formula & symmetry & case & method & formation energy [eV/atom] & observed \\
\hline
Fr7Fe2Cl11 & C2/m & - & r²SCAN+U+rVV10 & -1.92 & - \\
rhombohedral Li$_3$Si & R$\bar{3}$m, no. 166 & - & GGA-PBE & -0.26 & - \\
monoclinic As$_2$Se$_2$S & P2$_1$, no. 4 & - & HSE06+D3 & -0.08 & - \\
tetragonal NaBi(CO$_3$)$_2$ & P$\bar{4}$2m, no. 111 & - & r²SCAN & -1.51 & - \\
Na2CoF4 & Fd-3m & - & r²SCAN+U & -2.67 & - \\
rhombohedral Y$_2$FeIr$_3$ & R$\bar{3}$m, no. 166 & - & r²SCAN & -0.77 & - \\
trigonal Cu$_3$AlS$_4$ & P3m1, no. 156 & - & r²SCAN+rVV10 & -0.46 & - \\
tetragonal WO$_3$ & I4/mcm, no. 140 & - & GGA-PBEsol & -2.20 & WO3 (P21/c): formation enthalpy -842.9 kJ/mol \\
tetragonal CaSc$_2$ON$_2$ & I4/mmm, no. 139 & - & r²SCAN & -2.43 & - \\
orthorhombic W$_3$CoB & Cmcm, no. 63 & nonmagnetic calculation & r²SCAN & 0.12 & - \\
hexagonal CsPt & P6$_3$/mmc, no. 194 & - & r²SCAN+rVV10 & -0.04 & - \\
triclinic AgNiF$_6$ & P$\bar{1}$, no. 2 & - & r²SCAN+U & -1.49 & - \\